First-principles data

GGA-PBE predicts that the (11-20) facet of Cs2O (space group R-3m) (4.3 Å thick layer) has a theoretical lowest direct bandgap of 0.753 eV. When bulk Cs2O (R-3m) is measured, the smallest direct gap is 2.2 eV (powder, 4.2 K, optical absorption). optB88-vdW predicts that tellurium on the phosphorus site (Te_P) in Al2B2N2AsP (space group P-6m2) (1-in-4 replacement) has a theoretical HOMO-LUMO energy gap ΔE_HL of 0.000 eV. GGA-PBE gives the (111) facet of PdPt3 (space group Pm-3m) (9.1 Å thick layer) a ⟨d_NN⟩ of 2.782 angstrom, a film thickness t from the outermost nuclear positions of 7.011 angstrom and a minimum atomic pair distance r_min of 2.773 angstrom. r²SCAN gives the (010) facet of ZnCd2Hg3S3Te3 (space group Cm) (13.0 Å thick layer) a surface energy per unit area of 0.20 J/m2. AM05 gives neutral antisite silicon on the germanium sublattice (Si_Ge) in Y2GeSiO7 (space group Cm) (55-atom supercell, referenced to the pure elements) (remark: doubtful: it includes the strain energy of another functional's geometry) a formation enthalpy of -3.78 eV. GGA-PBEsol predicts that the (11-20) facet of hcp Re (space group P63/mmc) (4.1 Å thick layer) has a theoretical VBM–CBM gap of 0.00 eV. Experiment gives bulk Re (P63/mmc) a band gap of 0 eV (a metal, no gap). SevenNet-l3i5+D3(BJ) (machine-learned potential) gives a neutral Ga-on-Al antisite in GaAlO3 (space group R-3) (40-atom cell, from the pure elements) a formation enthalpy of 3.07 eV. GGA-PBEsol gives silicon on the aluminum site (Si_Al) in ScZnAlO4 (space group R3m) (1-in-4 replacement) a substitution energy E_sub of 2.97 eV. r²SCAN predicts that antimony on the germanium site (Sb_Ge) (site 1 of 4) in PbSi4CGe4 (space group Imm2) (x_Sb = 5%) has an a-axis length of 3.684 angstrom, a unit-cell edge length b of 3.935 angstrom, a lattice constant c of 28.99 angstrom, a mean dopant–neighbour distance over the 2 closest atoms of 2.562 angstrom and a relative variation of the volume per atom of 2.048 %. DFT-LDA gives La2ScTl9 (space group P-3m1) (remark: doubtful: it includes the strain energy of another functional's geometry) a formation energy per atom of -0.35 eV per atom. r²SCAN gives the (010) facet of orthorhombic BaH2 (6.2 Å thick layer) an ionization energy of 3.91 eV. HSE06@PBE gives the (110) facet of GaAs (10.2 Å thick layer) an E_vac − E_CBM of 3.88 eV. Experiment gives it an electron affinity of 4.07 eV (single crystal, (110) face, photoelectric threshold minus gap). GGA-PBE predicts that the (0001) facet of delta-Al3Ni2 (space group P-3m1) (4.9 Å thick layer) has a surface energy per unit area of 1.63 J/m2. GGA-PBEsol predicts that HfZr2N3 (space group Immm) has a DOS within ~0.4 eV of E_F of 0.312 states/eV per atom, a ħω_p (directional average) of 8.155 eV, a directionally averaged resistivity–mean free path product of 7.487 10⁻¹⁶ Ω m² and an energy relative to the composition-weighted average of HfN and ZrN in their Fm-3m forms of -4.227 meV/atom. GGA-PBE gives the (100) facet of LaPt2GeSi (space group P4/nmm) (6.5 Å thick layer) a ⟨d_NN⟩ of 2.603 angstrom, a film thickness t from the outermost nuclear positions of 4.590 angstrom and a minimum atomic pair distance r_min of 2.383 angstrom. GGA-PBE predicts that the (100) surface of Sb2Te3 (space group Immm) (8.6 Å film) (remark: doubtful: the cells may differ in a second way, such as a distortion that only some of them made, so their differences needn't come from the stated change) has a DOS within ~0.2 eV of E_F of 0.435 states/eV per atom. PET-OMAD-S (machine-learned potential) predicts that ordered InP0.5Sb0.5 (space group P3m1) has a volume per atom of 29.8 Å3/atom. GGA-PBE predicts that HfNiGe2 (space group Pmn21) has a DOS within ~0.2 eV of E_F of 0.382 states/eV per atom. GGA-PBEsol gives the (110) facet of PtNiAl2 (space group Pmmm) (6.4 Å thick layer) a WF of 4.67 eV. GGA-PBE gives copper on the nickel site (Cu_Ni) (site 1 of 4) in Fe2PtNi9 (space group P4/mmm) (x_Cu = 11.1%) a DOS within ~0.4 eV of E_F of 0.997 states/eV per atom, a spin polarisation near the Fermi level of -52.86 %, a total magnetic moment per cell of 10.61 Bohr magnetons and a maximum site-projected spin moment of 2.793 Bohr magnetons. r²SCAN predicts that Hf2TaNbC4 (space group C2/m) has a DOS within ~0.4 eV of E_F of 0.277 states/eV per atom. MACE-MPA-0 (machine-learned potential) predicts that MgZn5O6 (space group C2) has a bulk elastic modulus of 127 GPa. GGA-PBEsol gives a (0001) film of LiHg3 (about 7 Å thick, with Cu for the outermost Hg) a ⟨d_NN⟩ of 2.531 angstrom, a vertical distance between the top and bottom atoms of 4.378 angstrom and a substituent–host NN distance in the slab of 2.351 angstrom. PBE+D3(BJ) gives NbMoSSe3 (space group P3m1) a formation energy per atom of -0.84 eV per atom. GGA-PBEsol predicts that ordered Ge0.1Si0.9 (space group I-4) (remark: doubtful: the k-points may have missed a band edge, or a crossing of bands) has a theoretical largest spacing between adjacent energy levels near the Fermi level of 0.459 eV and a theoretical HOMO-LUMO energy gap ΔE_HL of 0.459 eV. DFT-LDA predicts that phosphorus on the oxygen site (P_O) in CsAgO (space group I4/mmm) (1-in-12 replacement) has a total magnetic moment per cell of 1 Bohr magnetons and a maximum site-projected spin moment of 0.703 Bohr magnetons. GGA-PBE gives the (101) facet of L10 MnGa (space group P4/mmm) (6.5 Å thick layer) a magnetic moment per atom of 1.38 μ_B/atom. rev-vdW-DF2 predicts that a free-standing 2D crystal of CdI2-type PtO2 (thickness of 3 layers) has an energy of cleavage of 0.39 J/m2. r²SCAN+D3(BJ) gives a free-standing 2D crystal of InGaSSe (space group R3m) (thickness of 2 layers) a theoretical VBM–CBM gap of 1.53 eV. r²SCAN predicts that a sheet of CeLaTe6 (space group Amm2) (1 layer) has a WF of 5.04 eV. PBE+rVV10L gives a sheet of TiSnS2Se2 (space group Pm) (2 layers) a DOS within ~0.2 eV of E_F of 0.196 states/eV per atom. GGA-PBE predicts that Pr2TiAlO6 (space group R-3) has a modulus of rigidity (Hill average) of 68.12 GPa, a Hill-averaged Young's modulus of 178.0 GPa, a maximum zone-centre vibrational frequency of the computational cell of 729.7 1/cm, a maximum site-projected spin moment of 2.126 Bohr magnetons, an energy relative to the composition-weighted average of PrTiO3 and PrAlO3 in their R-3c forms of 7.296 meV/atom and a Poisson's ratio (Voigt–Reuss–Hill average) of 0.306.